First-principles data

rhombohedral Sn$_7$S$_6$Se in R$\bar{3}$ (+2.25% biaxial strain in the (11-20) plane) was studied in DFT (PBEsol), where its mean atomic volume equals 24.6 A^3/atom.
tetragonal BaMgAg in P4/nmm was studied in WC, where its mean atomic volume equals 30.2 A^3/atom.
MgSn3C4N8 in R-3m was studied in DFT-LDA, where its theoretical smallest valence-to-conduction band gap at the same k-point equals 1.977 eV.
Within DFT-LDA, trigonal YSiTe$_3$ in P$\bar{3}$1m is found to have a theoretical smallest valence-to-conduction band gap at the same k-point of 0.955 eV.
A15 Mo3Al in Pm-3n (-2% uniaxial strain along [111]) was studied in r2SCAN meta-GGA, where its theoretical band-gap energy equals 0.00 eV. In experiments on unstrained Mo3Al (A15, Pm-3n), the band gap is 0 eV (a metal, no gap).
Within r2SCAN+SOC, Nb3VMoC5 in Cm is found to have a theoretical band-gap energy of 0.00 eV.
Hf2GeSi2 in P4/mbm was studied in PBEsol+SOC, where its near-Fermi-level density of states (DOS, window half-width ≈ 0.2 eV) equals 0.661 states/eV per atom.
orthorhombic Cu$_2$ZnSiS$_2$Se$_2$ in Fmm2 (at 8 GPa) was studied in HSE06 hybrid DFT, where its longest Zn bond length in the first coordination shell equals 2.397 angstrom and its (V − V$_0$)/V$_0$ equals -8.432 %.
MnFe2PdPt2 in P4mm was studied in r2SCAN meta-GGA (remark: not the ground state), where its C13 equals 155.1 GPa, its C33 equals 270.9 GPa, its C44 equals 97.77 GPa, its largest atomic spin magnetic moment equals 4.118 μB, its Hill-averaged Poisson ratio equals 0.316 and its polycrystalline longitudinal elastic wave velocity v$_l$ equals 4.774 km/s.
Cs4TiVF10 in C2/m was studied in N12, where its magnetization M equals 0.19 Bohr magnetons per atom.
rhombohedral ZnAs$_2$Te in R3m (+1% biaxial strain in the (0001) plane, other dimensions held) was studied in HSE06+D3, where its theoretical band-gap energy equals 0.88 eV.
Within DFT (PBEsol), A15 Nb$_3$Ir (-0.5% uniaxial strain along [111]) is found to have a near-Fermi-level density of states (DOS, window half-width ≈ 0.2 eV) of 0.676 states/eV per atom, an E$_{strained}$ − E$_{unstrained}$ of 0.328 meV/atom and a uniaxial stress (+ tensile, − compressive) of -1.148 GPa.
Within r2SCAN+D3(BJ), monoclinic C$_6$H$_3$Cl$_3$ in C2/c (at 2 GPa) is found to have a mean atomic volume of 12.7 A^3/atom.
CaMgCo4 in F-43m was studied in r2SCAN meta-GGA, where its near-Fermi-level density of states (DOS, window half-width ≈ 0.2 eV) equals 0.725 states/eV per atom, its spin polarization around the Fermi energy equals -70.18 % and its largest atomic spin magnetic moment equals 1.779 μB.
Within TM, trigonal Mo$_2$CrNbN$_4$ in P$\bar{3}$m1 is found to have a near-Fermi-level density of states (DOS, window half-width ≈ 0.2 eV) of 0.451 states/eV per atom.
UFe4Si4 in I4/m (+3.6% biaxial strain in the (001) plane, other dimensions held) was studied in MS0 (remark: not the ground state), where its near-Fermi-level density of states (DOS, window half-width ≈ 0.2 eV) equals 0.747 states/eV per atom, its spin polarization around the Fermi energy equals 46.45 % and its largest atomic spin magnetic moment equals 2.311 μB.
Within DFT (PBEsol), tetragonal Mg$_2$AgAlTe$_4$ in I$\bar{4}$2m (-1.5% biaxial strain in the (100) plane, other dimensions held) is found to have an electron band mass of 0.14 m0.
Within r2SCAN meta-GGA, Mg2Hf4CN in P-3m1 (remark: doubtful) is found to have a mean atomic volume of 17.6 A^3/atom.
Within DFT-LDA, cubic VSi in P2$_1$3 is found to have a near-Fermi-level density of states (DOS, window half-width ≈ 0.2 eV) of 0.498 states/eV per atom.
Within HSE06 hybrid DFT, orthorhombic SrZnF$_4$ in Cmcm is found to have a formation energy per atom of -3.23 eV atom⁻¹.
tetragonal tungstic oxide (WO$_3$) in P$\bar{4}$2$_1$m (-0.8% uniaxial strain along [001]) was studied in optB88-vdW (remark: doubtful), where its electron band mass equals 0.36 m0. In the lab, unstrained WO3 (P21/c) shows an electron mass of 0.9 m_e (298 K, approximate value).
Within DFT (PBEsol), tetragonal Zr$_4$Fe$_2$IrRh in P4/mmm is found to have a near-Fermi-level density of states (DOS, window half-width ≈ 0.2 eV) of 0.645 states/eV per atom, a spin polarization around the Fermi energy of 34.45 % and a largest atomic spin magnetic moment of 1.331 μB.
L12 Pd$_3$Sn in Pm$\bar{3}$m (-3% biaxial strain in the (111) plane) was studied in r2SCAN meta-GGA, where its unit cell dimension a equals 3.965 angstrom, its crystallographic density D$_x$ equals 11.69 g/cm3, its mean nearest-neighbor separation equals 2.749 angstrom, its distance from tin to the closest atom in its first coordination shell equals 2.749 angstrom, its longest Sn bond length in the first coordination shell equals 2.858 angstrom and its lattice strain Δd/d$_0$ of the (111) planes equals 2.706 %. Experimentally, unstrained Pd3Sn (Pm-3m) has a = 3.976 Å (single crystal, powder X-ray diffraction).
Within DFT (PBEsol), rhombohedral Rh$_2$CoPtAl$_4$ in R$\bar{3}$m is found to have a near-Fermi-level density of states (DOS, window half-width ≈ 0.2 eV) of 0.504 states/eV per atom, a spin polarization around the Fermi energy of 19.27 %, a largest atomic spin magnetic moment of 0.601 μB, a Hill-averaged shear modulus G$_H$ of 56.93 GPa, an aggregate Young's modulus Y (VRH) of 156.1 GPa and a C11 of 323.8 GPa.
Within GAM, tetragonal PtCo$_8$ in I4/mmm is found to have a theoretical band-gap energy of 0.00 eV.
Within DFT (PBEsol), tetragonal Ba$_2$CoLiN in P4/mmm is found to have a C33 of 224.6 GPa, a C44 of 18.45 GPa, a Hill-averaged Poisson ratio of 0.274, a polycrystalline longitudinal elastic wave velocity v$_l$ of 4.130 km/s, a polycrystalline transverse sound velocity of 2.305 km/s and a Debye temperature from elastic wave velocities of 267.9 K.
orthorhombic Ag$_2$HgSiS$_4$ in Pmn2$_1$ was studied in HSE06 hybrid DFT, where its formation energy per atom equals -0.43 eV atom⁻¹.
monoclinic BeCdHgSe$_3$ in Cm was studied in DFT-LDA (remark: doubtful: it includes the strain energy of another functional's geometry), where its formation energy per atom equals -0.46 eV atom⁻¹.
C10H6S2 in P-1 (at 1.5 GPa) was studied in HSE06+D3, where its mean atomic volume equals 10.5 A^3/atom. Experimentally, C10H6S2 (P-1) at ambient pressure has a volume of 11.80 Å³/atom (298 K, diffraction).
Within DFT (PBEsol), monoclinic YInC$_3$N$_6$ in Cm is found to have a hole effective mass (harmonic mean over directions) of 1.628 m0 and a median optical transition energy of 6.219 eV.
tetragonal MgCo$_2$In in P4/mmm was studied in DFT (PBEsol), where its lowest optical phonon frequency at Γ (imaginary shown as negative) equals 89.69 cm⁻¹.
monoclinic CuCdGaS$_3$ in Cc (P1 order with 71% unlike pairs) was studied in HSE06 hybrid DFT, where its total-energy difference E − E(ordered Cm) equals 0.777 meV/atom.